First-principles data

SevenNet-0 (machine-learned potential) predicts that Si1 Ta2 (I4/mcm) has a volume of 16.3 Å³ per atom.

DFT-PBEsol gives Hg1 Te1 (F-43m) a volume of 34.5 Å³ per atom. As measured, it has a volume of 34.01 Å³/atom (diffraction).

CHGNet 0.3.0 (machine-learned potential) gives O4 Sn1 V1 (I41md) a volume of 11.5 Å³ per atom.

SevenNet-0+D3(BJ) (machine-learned potential) gives cubic perovskite BaZrO3 a volume of 15.2 Å³ per atom. As measured, it has a volume of 14.73 Å³/atom (diffraction).

DFT (LDA) gives Mo2Se3Te (Cm) a volume of 21.0 Å³ per atom.

AM05 gives rock salt CaS (Fm-3m) a volume of 22.6 Å³ per atom. As measured, it has a volume of 23.03 Å³/atom (diffraction).

MACE-MPA-0 (machine-learned potential) predicts that FeB-type HfSi (Pnma) has a volume of 17.0 Å³ per atom. Experimentally, it has a volume of 16.97 Å³/atom (diffraction).

rev-vdW-DF2 predicts that Cl1 Fe2 P1 (P4mm) has a volume of 16.7 Å³ per atom.

DFT-PBE predicts that B2 CoFe (Pm-3m) has a volume of 11.5 Å³ per atom. Experimentally, it has a volume of 11.66 Å³/atom (diffraction).

MACE-MPA-0 (machine-learned potential) gives InGaAl2P4 (Cm) a volume of 22.2 Å³ per atom.

DFT-PBE predicts that Al2 N6 Sc3 Y1 (C2) has a volume of 11.2 Å³ per atom.

PBE+D3(BJ) gives Hf2 S6 Zr1 (C2/m) a volume of 21.7 Å³ per atom.

rigid-ion Morse (force field) gives Co1 Fe4 Mn1 O8 (F-43m) a volume of 10.5 Å³ per atom.

PET-MAD-S 1.6 (machine-learned potential) predicts that Al1 Sb1 (F-43m) has a volume of 29.6 Å³ per atom. Experimentally, Al1 Sb1 (F-43m) has a volume of 28.86 Å³/atom (diffraction).

DFT-PBEsol gives Ge2 Si2 Ta1 Ti1 (F222) a volume of 14.9 Å³ per atom.

DFT (r2SCAN) predicts that C10 Nb1 Ta8 W1 (P2/m) has a volume of 11.1 Å³ per atom.

SevenNet-0+D3(BJ) (machine-learned potential) predicts that I2 La1 O2 Y1 (Imma) has a volume of 23.8 Å³ per atom.

MACE-MPA-0 (machine-learned potential) predicts that Al2 Cd1 Hg1 In2 O8 (Pm) has a volume of 12.8 Å³ per atom.

DFT (LDA) predicts that Ir1 S1 Sb1 (Pmn21) has a volume of 18.8 Å³ per atom. As measured, Ir1 S1 Sb1 (Pca21) has a volume of 18.23 Å³/atom (diffraction).

DFT (r2SCAN) gives MgScB4 (Immm) a volume of 9.8 Å³ per atom.

DFT-PBE predicts that Al3 Ga1 O6 (Cm) has a volume of 10.0 Å³ per atom.

DFT (LDA) predicts that CsRbAu2 (P4/mmm) has a volume of 31.7 Å³ per atom.

MEAM (force field) predicts that alpha-Ca has a volume of 43.4 Å³ per atom. In experiments on it, the volume is 43.63 Å³/atom (299 K, diffraction).

PET-OMAD-S (machine-learned potential) gives Cs1 K1 (Pm-3m) a volume of 88.4 Å³ per atom.